First-principles data

r2SCAN meta-GGA predicts that LiIBr2 (space group P63/mmc) (+2% uniaxial strain along [1-100]) has a strain energy of 0.694 meV atom⁻¹ and a tension-positive uniaxial stress of 0.344 GPa. DFT (PBEsol) predicts that Na2LaBiTe4 (space group P2/m) has an E_f of -0.93 eV per atom. rev-vdW-DF2 predicts that intermetallic Y2Ag3 (space group I4/mmm) (on the lattice of Sc2Ag3) has a near-Fermi-level density of states (DOS, window half-width ≈ 0.2 eV) of 0.627 states/eV per atom. mBEEF predicts that eta-AuSn4 (space group Ccce) has a volume per atom of 25.0 A^3/atom. When AuSn4 (Aea2) is measured, the volume is 24.84 Å³/atom (diffraction). DFT-LDA gives the indium nickel antimonide InNiSb (space group F-43m) a volume per atom of 19.1 A^3/atom. r2SCAN+D3(BJ) predicts that ordered Sr1.5Ca0.5NBr (space group R-3m) (remark: doubtful: it includes the strain energy of another functional's geometry) has an E_f of -1.59 eV per atom. HSE06 hybrid DFT predicts that gray tin (Sn) (-1.2% biaxial strain in the (001) plane) has a calculated energy gap of 0.00 eV. As measured, unstrained Sn (α, Fd-3m) has a band gap of 0.0 eV (300 K). HSE06 hybrid DFT gives Ba3Sr (space group P-6m2) a near-Fermi-level density of states (DOS, window half-width ≈ 0.2 eV) of 1.242 states/eV per atom. DFT (PBEsol) predicts that intermetallic MgPdZn2 (space group I4/mmm) has a ⟨ρλ⟩ (orientational average) of 12.04 10⁻¹⁶ Ω m², a ρ0λ within the basal plane of 10.56 10⁻¹⁶ Ω m², a (ρλ)_c of 16.77 10⁻¹⁶ Ω m² and a VRH Poisson's ratio of 0.325. DFT (PBEsol) gives ordered Cd0.75Mg0.25Se0.75Te0.25 (space group P3m1) an E_f of -0.63 eV per atom. MACE-MPA-0 (machine-learned potential) gives Si5C (space group P3m1) (+0.8% biaxial strain in the (0001) plane) (remark: without LO-TO splitting) a highest optical phonon frequency at Γ of 636 1/cm. r2SCAN meta-GGA predicts that Bi2Se3 (space group P21/m) (-4.5% biaxial strain in the (100) plane) has a calculated min. direct gap of 1.249 eV. When unstrained Bi2Se3 (quintuple-layer structure, R-3m) is measured, the band gap is 0.3 eV (ARPES). r2SCAN meta-GGA predicts that Zn2PN3 (space group Cmc21) (+2% biaxial strain in the (010) plane) (remark: without LO-TO splitting) has a highest optical phonon frequency at Γ of 964 1/cm. DFT (PBEsol) gives ordered SrSe0.25Te0.75 (space group Cmmm) a bulk modulus B0 of 38 GPa. PET-MAD-S 1.6 (machine-learned potential) gives the strontium cadmium antimonide Sr2CdSb2 (space group Cmc21) a volume per atom of 33.8 A^3/atom. GFN1-xTB (tight binding) gives Ga3VO7 (space group R3m) (remark: without LO-TO splitting) a highest optical phonon frequency at Γ of 787 1/cm. G0W0+BSE predicts that wurtzite BeS (space group P63mc) has an EB of the lowest-lying direct exciton of 0.512 eV and an index of refraction at 589 nm (excitons included) of 2.339. DFT (PBEsol) gives the sodium indium iodide NaInI4 (space group I-4) (remark: without LO-TO splitting) a highest optical phonon frequency at Γ of 182 1/cm. r2SCAN meta-GGA gives R-Nb2O5 (space group C2/m) (remark: doubtful: two programs disagree under PBEsol) an average distance from each atom to its closest neighbor of 1.855 angstrom and a shortest O–neighbor distance in the first coordination shell of 1.774 angstrom. r2SCAN meta-GGA gives Al3NiAu2Ti2Hf (space group Amm2) (remark: doubtful) an EPC constant λ of 0.424 and an electron mean free path (EMFP) at room temperature of 2.641 nm. HISS predicts that ordered InP0.4As0.6 (space group I-4m2) has a calculated energy gap of 1.19 eV. As measured, InP0.4As0.6 (alloy, F-43m) has a band gap of 0.79 eV (film, 77 K, photoluminescence). DFT (PBEsol) gives hexagonal MoP (+2.25% shear strain between [11-20] and [1-100]) a near-Fermi-level density of states (DOS, window half-width ≈ 0.2 eV) of 0.390 states/eV per atom, a mean Fermi velocity ⟨vF⟩ of 6.222 10⁵ m/s, an intraband plasma frequency ωp (isotropic average) of 5.547 eV, a ⟨ρλ⟩ (orientational average) of 10.99 10⁻¹⁶ Ω m², a strain energy of 2.623 meV atom⁻¹ and a shearing stress of 2.606 GPa. AM05 predicts that NaLaTe2 (space group P-3m1) has an E_f of -1.35 eV per atom. DFT (PBEsol) gives RbNaMgO2 (space group C2/c) a volume per atom of 15.8 A^3/atom. DFT (PBEsol) gives Mn2LaGe2N (space group Cmmm) (-1% biaxial strain in the (001) plane) an a-axis lattice constant of 5.590 angstrom, a lattice parameter b of 5.599 angstrom, a length of lattice vector c of 5.556 angstrom, a ρ of 7.793 g/cc, an average distance from each atom to its closest neighbor of 2.283 angstrom and a shortest La–neighbor distance in the first coordination shell of 2.778 angstrom. DFT (PBEsol) gives BiHgOSe (space group C2) an E_f of -0.66 eV per atom. MACE-MPA-0 (machine-learned potential) gives intermetallic V2MoMn (space group F-43m) a polycrystalline P-wave velocity of 6.365 km/s, an isotropic aggregate VS of 2.965 km/s and a θD^el of 419.7 K. rev-vdW-DF2 gives intermetallic HfZr2Al (space group I4/mmm) an E_f of -0.26 eV per atom. vdW-DF3-opt2 predicts that intermetallic SrMgAg (space group P4/nmm) has a near-Fermi-level density of states (DOS, window half-width ≈ 0.2 eV) of 0.659 states/eV per atom. r2SCAN+SOC gives intermetallic Ti3Pt2Ga (space group P4/mmm) a near-Fermi-level density of states (DOS, window half-width ≈ 0.2 eV) of 0.974 states/eV per atom. DFT (PBEsol) gives Al2Ga2N3P (space group P3m1) (+2.4% uniaxial strain along [1-100]) a ⟨ε⊥⟩ of -0.606 %. TM gives the titanium cobalt phosphide Ti4CoP (space group I422) a near-Fermi-level density of states (DOS, window half-width ≈ 0.2 eV) of 1.289 states/eV per atom.